First-principles data

We ran DFT-r2SCAN on La8Mg3 in C2/m, No. 12 and found that its atomic volume is 34.6 Å³/atom.
We ran DFT-r2SCAN on YTa2Ga2 in I4/mmm and found that its atomic volume is 19.6 Å³/atom.
We ran DFT-r2SCAN on V3SnC2 in P63/mmc, No. 194 and found that its atomic volume is 11.9 Å³/atom.
We ran r²SCAN+rVV10 on NpOBr in R-3m, No. 166 and found that its atomic volume is 22.8 Å³/atom.
We ran DFT-r2SCAN on La2Pt4GaP3 in P-4m2 and found that its atomic volume is 18.2 Å³/atom.
When C2H7AgN6O in P21/c, No. 14 is calculated with r²SCAN+rVV10, the atomic volume is 8.8 Å³/atom. Experimentally, it has a volume of 9.47 Å³/atom (296 K, diffraction).
We ran DFT-r2SCAN on Li2ScPaSe4 in P2/m, No. 10 and found that its atomic volume is 22.1 Å³/atom.
When WMn2Pd9 in P4/mmm, No. 123 is calculated with DFT-r2SCAN, the atomic volume is 14.9 Å³/atom.
When Sr2Ni4Sn3Sb in P-4m2, No. 115 is calculated with DFT-r2SCAN, the atomic volume is 20.8 Å³/atom.
When Cs4Rb2BiSb in P-6m2 is calculated with r²SCAN+rVV10, the atomic volume is 52.7 Å³/atom.
We ran DFT-r2SCAN on NaLa4AuO8 in Cmmm, No. 65 and found that its atomic volume is 15.2 Å³/atom.
We ran DFT-r2SCAN on La2Rh2Zn in P4/mbm, No. 127 and found that its atomic volume is 22.1 Å³/atom.
When Cs2U3OsO12 in R-3m, No. 166 is calculated with DFT-r2SCAN, the atomic volume is 18.2 Å³/atom.
When TiCoRhPt in Pmmm is calculated with DFT-r2SCAN, the atomic volume is 13.8 Å³/atom.
When RbCeSe4 in P4/nbm, No. 125 is calculated with r²SCAN+rVV10, the atomic volume is 29.2 Å³/atom.
When Na4FeI6F in F-43m, No. 216 is calculated with r²SCAN+U+rVV10, the atomic volume is 39.8 Å³/atom.